Formula  Space group  Case  Method  Remark  Result  lab value
InGaP2  P3m1  -  PBE  -  formation energy per atom -0.28 eV atom⁻¹  -
LiO4I  I41/a  sheet, 1 layer  PBEsol+D3(BJ)  -  E_vac − E_CBM 5.72 eV  -
cubic Al₄AsN₃  P4̄3m  -  HSE06  -  calculated HOMO-LUMO energy gap ΔEHL 0.000 eV  -
orthorhombic Pt₃Ni₂PdFeMn  Amm2  -  PBE  -  DOS within ~0.4 eV of EF 0.835 states/eV per atom; degree of spin polarisation around EF -20.23 %; max. atomic spin moment ms 3.698 Bohr magnetons  -
(112̄0)-oriented rhombohedral Cd₅STe₄ surface  R3m  thickness t = 4.6 Å  SCAN  -  E_vac − E_CBM 3.51 eV  -
(010)-oriented orthorhombic MgSiN₂ surface  Pna2₁  thickness t = 6.5 Å  HSE06@PBE  -  calculated direct band gap 4.263 eV  MgSiN2 (Pna21): smallest direct gap 6.35 eV (film, optical transmittance)
Sc3InN4  P4/mmm  -  PBE  -  calculated largest energy gap near the Fermi level 0.293 eV; calculated HOMO-LUMO energy gap ΔEHL 0.293 eV  -
trigonal W₂Ta₂Se₅Te₃  P3m1  neutral H at an interstitial site, 36-atom cell, μi = μi(pure element)  PBE+D3(BJ)  -  formation energy -0.99 eV  -
(010)-oriented monoclinic AlBN₂ surface  Cm  thickness t = 8.2 Å  LAK  doubtful: it includes the strain energy of another functional's geometry  γ_surf 1.59 J m⁻²  -
(010)-oriented orthorhombic CV₂ surface  Pbcn  thickness t = 5.7 Å  LDA  -  WF 3.82 eV  -
CuAl3  C2/m  (010) surface, 5.6 Å film  PBEsol  -  DOS within ~0.2 eV of EF 0.400 states/eV per atom  -
CsCl-type MnV  -  neutral vacancy on the Mn sublattice, 32-atom supercell, Mn-rich conditions  PBEsol  doubtful: it includes the strain energy of another functional's geometry  formation energy 2.56 eV  -
rhombohedral yttrium silver fluoride YAgF₄  R3̄m  -  PBE  -  a-axis length 3.970 Å; c-axis length 20.11 Å  -
3R-MoSe2  R3m  -  HSE06@PBE  -  calculated band gap 1.15 eV  MoSe2 (R3m): optical gap 1.54 eV (nanostructure, 1 layer, photoluminescence)
cubic Al₄As₃P  P4̄3m  -  PBE  -  calculated largest energy gap near the Fermi level 1.349 eV; calculated HOMO-LUMO energy gap ΔEHL 1.349 eV  -
inverse Heusler NiFe₂Si  -  -  PBE  -  net magnetic moment μ 1.19 μB per atom  saturation moment per atom 1.025 μB (inverse Heusler, Hg2CuTi type, SQUID magnetometry)
rhombohedral Re₃MoS₄Te₄  R3m  neutral Mo antisite on the Te site (next to 3 Re), 48-atom cell, μi = μi(pure element)  PBE  doubtful: it includes the strain energy of another functional's geometry  formation energy 3.17 eV  -
α-ThSi2-type LaSi2  I41/amd  (100) surface, 6.4 Å film  PBEsol  -  WF 3.57 eV  -
monoclinic Ga₄TeSeS₂  Pm  -  rSCAN  -  formation energy per atom -0.58 eV atom⁻¹  -
Zr2Ni  I4/mcm  (101) surface, 8.0 Å film  r²SCAN  -  γ_surf 1.86 J m⁻²  -
L12 Pd3Fe  Pm-3m  neutral Fe-on-Pd antisite, 32-atom cell  AM05  -  DOS within ~0.4 eV of EF 0.939 states/eV per atom; degree of spin polarisation around EF -48.62 %; net spin magnetisation per cell 35.95 Bohr magnetons; max. atomic spin moment ms 3.206 Bohr magnetons  -
FePt3  Pmmm  -  SevenNet-l3i5 (machine-learned potential)  -  average volume per atom 14.8 Å³/atom  FePt3 (Pm-3m): volume 14.42 Å³/atom (diffraction)
monoclinic tantalum tin selenide TaSnSe₄  P2/m  nanosheet, 1L  PET-OMat-S (machine-learned potential)  doubtful: it includes the strain energy of another functional's geometry  formation energy per atom -0.56 eV atom⁻¹  -
tetragonal barium tantalum titanium oxide Ba₃TaTi₂O₉  P4/mmm  neutral Ti interstitial, calculated in a cell of 30 atoms  PBE  -  DOS within ~0.4 eV of EF 0.344 states/eV per atom  -